Computed values

## cubic Mg<sub>3</sub>Bi (Pm-3m), in the unit cell of Mg<sub>3</sub>Sb
PET-OMAD-S (machine-learned potential) results
longitudinal speed of sound in a polycrystal: 3.761 km/s
transverse speed of sound in a polycrystal: 1.627 km/s
elastic Debye temperature: 194.0 K

## tetragonal Lu<sub>2</sub>PN (P4/mmm)
PBE results
volume: 17.5 Å³/atom

## trigonal In<sub>2</sub>AlN<sub>3</sub> (P3m1)
PBEsol results
calculated smallest direct gap: 0.327 eV

## orthorhombic ordered W<sub>0.75</sub>Mo<sub>0.25</sub>O<sub>3</sub> (Pmm2)
PBEsol results
calculated smallest direct gap: 0.356 eV

## BaS2 (Cmce)
PBE+D3(BJ) results
calculated band gap: 1.94 eV
lab value: BaS2 (C2/c): band gap 2.72 eV (nanostructure, diffuse reflectance)

## tetragonal ordered In<sub>0.5</sub>Al<sub>0.5</sub>Sb (P-4m2)
PBE results
bulk modulus: 43 GPa

## trigonal InGaAlAs<sub>3</sub> (P3m1)
SevenNet-l3i5 (machine-learned potential) results
volume: 25.7 Å³/atom

## orthorhombic PdCuSn<sub>8</sub> (C222), uniaxial strain ∥ [100]: +2.4%
PBE+SOC results
density of states within about 0.2 eV of the Fermi level: 0.412 states/eV per atom

## trigonal BaSrReSnO<sub>6</sub> (P3m1)
PBE results
lowest optical phonon at the zone centre (negative if imaginary): -129.3 cm⁻¹

## YIn2N3 (C2/c)
PBE0@PBE results
calculated band gap: 2.40 eV

## monoclinic PtPd<sub>3</sub>Ge<sub>2</sub>Si<sub>2</sub> (Pm), P = 2 GPa
PBEsol results
density of states within about 0.2 eV of the Fermi level: 0.237 states/eV per atom

## cubic ordered Ba<sub>0.5</sub>Sr<sub>0.5</sub>TiO<sub>3</sub> (Fm-3m)
WC results
remark: doubtful: it includes the strain energy of another functional's geometry
energy of formation: -3.35 eV/atom

## rhombohedral Mg<sub>5</sub>Zn<sub>2</sub>O<sub>7</sub> (R-3m), uniaxial strain ∥ [11-20]: -0.75%
PBEsol results
calculated band gap: 3.15 eV

## orthorhombic tridymite (silica) (C222<sub>1</sub>)
LDA results
volume: 14.6 Å³/atom
lab value: volume 15.08 Å³/atom (diffraction)

## α-silicon nitride
PBEsol results
hole mass (harmonic mean over directions): 1.391 m_e

## orthorhombic Ta<sub>3</sub>Si<sub>5</sub> (Pmmm)
PET-OMat-S (machine-learned potential) results
lowest optical phonon at the zone centre (negative if imaginary): -86.96 cm⁻¹

## orthorhombic KScTi<sub>2</sub>O<sub>6</sub> (Amm2)
PBEsol results
energy of formation: -2.99 eV/atom

## monoclinic Y<sub>2</sub>HfGeO<sub>7</sub> (Cm), P = 2.5 GPa
r2SCAN results
remark: doubtful
hole mass (harmonic mean over directions): 8.959 m_e

## YCuSe2 (P21/c), +1.5% biaxial strain in the (100) plane
PBEsol results
volume: 20.6 Å³/atom

## cubic Pa<sub>3</sub>Sb<sub>4</sub> (I-43d), uniaxial strain ∥ [110]: -1%
MACE-MPA-0 (machine-learned potential) results
volume: 26.9 Å³/atom

## orthorhombic Ge<sub>3</sub>Si<sub>11</sub> (Imm2)
GFN1-xTB (tight binding) results
hole mass (harmonic mean over directions): 0.273 m_e

## monoclinic GeSi<sub>2</sub>O<sub>6</sub> (C2), uniaxial ε_[001] = +2.4%, ε<sub>⊥</sub> = 0
HSE06@PBE results
calculated smallest direct gap: 6.795 eV

## C14 ZrMn<sub>2</sub>
PBE results
remark: doubtful: it includes the strain energy of another functional's geometry
energy of formation: -0.21 eV/atom
lab value: formation enthalpy -66.6 kJ/mol, or -0.2301 eV/atom (high-temperature drop calorimetry)

## ordered Bi<sub>2</sub>Te<sub>1.5</sub>Se<sub>1.5</sub>, two-dimensional (2D) nanosheet, ε<sub>biax</sub> = +2.25% in plane
HSE06@PBE results
calculated band gap: 1.12 eV

## orthorhombic Mn<sub>2</sub>HgSn (Pmmm), biaxial ε<sub>∥</sub> = +4.5%, (100) plane
PBE results
longest distance from Sn to its first shell of neighbours: 3.202 Å
strain normal to the (100) plane: -4.010 %

## Au2In (Amm2), -3% biaxial strain in the (001) plane
PBE results
remark: doubtful
energy relative to the unstrained cell: 11.14 meV/atom

## MgCd2CuO4 (Amm2)
PBE results
density: 5.612 g/cm³
mean distance to the nearest neighbour: 2.042 Å
lattice constant a: 3.620 Å
mean distance from the Cu site to its 4 nearest neighbours: 1.992 Å

## cubic BaZrO3 (Pm-3m), -1% uniaxial strain along [111]
MACE-MPA-0 (machine-learned potential) results
volume: 15.4 Å³/atom
lab value: unstrained BaZrO3 (Pm-3m): volume 14.73 Å³/atom (diffraction)

## ordered Sn<sub>0.5</sub>Ge<sub>0.5</sub>Bi<sub>2</sub>Se<sub>4</sub>, two-dimensional (2D) nanosheet, ε<sub>biax</sub> = +2.4% in plane
PET-OMAD-S (machine-learned potential) results
energy relative to the unstrained cell: 5.537 meV/atom
mean in-plane stress, positive in tension: 1.744 N/m

## MgCuO2 (P-6m2)
MACE-MPA-0 (machine-learned potential) results
volume: 11.2 Å³/atom

## Pb3S2Se (I4/mmm)
PBEsol results
energy of formation: -0.55 eV/atom

## Pb2ZrTiO4S2 (I4mm)
MACE-MPA-0 (machine-learned potential) results
energy of formation: -2.08 eV/atom